First-principles data

| Formula | Space group | Case | Theory | Result | experiment |
|---|---|---|---|---|---|
| tetragonal Mn2Fe | I4/mmm | (103) facet | DFT-r2SCAN | surface energy per unit area 2.1 J/m2 | - |
| monoclinic Ba3PdIn2 | C2/c | (130) facet | DFT-r2SCAN | work function 2.1 eV | - |
| monoclinic Li3PaSe4 | P2/c | (021) facet | DFT-r2SCAN | surface energy per unit area 0.4 J/m2 | - |
| triclinic ordered Hf0.875Zr0.125O2 | P-1 | (101) facet | DFT-r2SCAN | surface energy per unit area 1.5 J/m2 | - |
| cubic VCo | Pm-3m | - | r²SCAN+DMFT at 600 K with a fixed double counting, paramagnetic | DMFT-calculated electronic gap of the paramagnet 0.0 eV; long-time local moment from DMFT 0.67 μ_B | - |
| MnAs2O4 | P42/mbc | - | r²SCAN+U | bulk modulus 56 GPa | - |
| monoclinic Sr2P2Se6 | P2_1/c | (100) facet | DFT-r2SCAN | valence band maximum below the vacuum level 5.7 eV | - |
| trigonal GdZnAlGe2 | P3m1 | - | DFT-PBEsol | bulk modulus 77 GPa | - |
| orthorhombic Cu3ScO6 | Cmmm | - | r²SCAN+U | volume 10 A^3/atom | - |
| Sr2ZrTiO6 | Fm-3m | - | DFT-r2SCAN | rigidity modulus 105 GPa; Young modulus 263 GPa | - |
| maleevite (BaSi2B2O8) | - | - | DFT-r2SCAN | E_form -3.0 eV/atom | - |
| cubic Hf6Co7Al16 | Fm-3m | - | DFT-r2SCAN | volume 15 A^3/atom | - |
| Cs3Au | C2/m | - | optB86b-vdW | volumetric mass density 3.48 g/cm³; energy above the convex hull of competing phases 36 meV atom⁻¹; DOS at the Fermi level 1.02 per eV per atom | - |
| tetragonal PdAg4Au4 | I4/mmm | (301) facet | DFT-r2SCAN | surface energy per unit area 1.0 J/m2 | - |
| tetragonal Fe2BeSi | I4/mmm | - | PBEsol+DMFT at 600 K with a fixed double counting, paramagnetic | DMFT-calculated electronic gap of the paramagnet 0.0 eV; effective mass enhancement from dynamical mean-field theory 1.60; DMFT electronic specific heat coefficient per formula unit 17.2 mJ/(mol K²); maximum root-mean-square z component of the instantaneous local moment in DMFT 1.68 μ_B; largest long-time local moment (z component, paramagnetic DMFT) 0.45 μ_B | - |
| orthorhombic Sr4Mn3O10 | Cmce | - | r²SCAN+U | bulk modulus 116 GPa | - |
| O3-NaCrO2 | R-3m | - | r²SCAN+U | E_form -2.3 eV/atom | formation enthalpy -208.9 kcal/mol (298 K) |
| V2Al | Fmmm | - | DFT-r2SCAN | volumetric mass density 5.14 g/cm³; energy of cohesion 4.50 eV/atom; DOS at the Fermi level 0.72 per eV per atom | - |
| monoclinic NiSiO3 | C2/c | (110) facet | r²SCAN+U | surface energy per unit area 1.1 J/m2 | - |
| orthorhombic SrPbTi2O6 | Amm2 | - | DFT-r2SCAN | E_form -3.0 eV/atom | - |
| tetragonal InTe | I4/mcm | - | r²SCAN+rVV10 | volume 32 A^3/atom | InTe (Fm-3m): volume 29.22 Å³/atom (diffraction) |
| Na3MoO4 | Pmn21 | - | r²SCAN+U | volumetric mass density 3.07 g/cm³; energy above the convex hull of competing phases 60 meV atom⁻¹ | - |
| monoclinic SmHfF7 | P2_1 | temperature: 300 | r²SCAN+rVV10 | r2SCAN-BTE phonon thermal conductivity at 300 K, maximised over all directions 1.12 W m⁻¹ K⁻¹; directionally averaged lattice thermal conductivity κ_l at 300 K for a monoisotopic composition (Peierls–Boltzmann equation, r2SCAN) 1.07 W m⁻¹ K⁻¹; 4-phonon to total scattering rate ratio for heat-carrying modes (phonon BTE, r2SCAN, 300 K) 34.0 %; phonon mean-free-path at a normalised accumulated thermal conductivity of 0.5 at 300 K (Peierls–Boltzmann equation, r²SCAN) 4.0 nm; lattice thermal conductivity along the a axis at 300 K from the Boltzmann transport equation with r2SCAN 1.02 W m⁻¹ K⁻¹; r2SCAN lattice thermal conductivity κ_L in the b direction at 300 K from the phonon Boltzmann equation 1.12 W m⁻¹ K⁻¹ | - |
| tetragonal Th2NiC2 | I4/mmm | - | DFT-r2SCAN | calculated bandgap 0.0 eV | - |
| HfPdGa2 | Cmcm | - | DFT-r2SCAN | volumetric mass density 10.72 g/cm³; energy above the convex hull of competing phases 16 meV atom⁻¹; energy of cohesion 4.68 eV/atom; DOS at the Fermi level 0.42 per eV per atom | - |
| orthorhombic ZnGaAsS | Pmn2_1 | (100) facet | r²SCAN+rVV10 | surface energy per unit area 0.8 J/m2 | - |
| Ca4Bi2O | I4/mmm | start: HSE06 | G0W0 from HSE06 with spin-orbit coupling | calculated bandgap 1.5 eV | - |
| MgSb2(PO4)2(OH)2 | P1 | - | DFT-r2SCAN | volume 13 A^3/atom | - |
| C5H8S2 | P21/c | - | r²SCAN+D4 | magnetic moment 0.0 μB per atom | - |
| monoclinic Ba2O(SO4) | C2/m | - | DFT-HSE06 | calculated smallest direct band-gap energy E_g,dir 4.98 eV | - |
| SrReO4 | I41/a | - | DFT-r2SCAN | E_form -2.4 eV/atom | - |
| cubic Co2ZnSi | Fm-3m | - | DFT-r2SCAN | magnetic moment 0.0 μB per atom | - |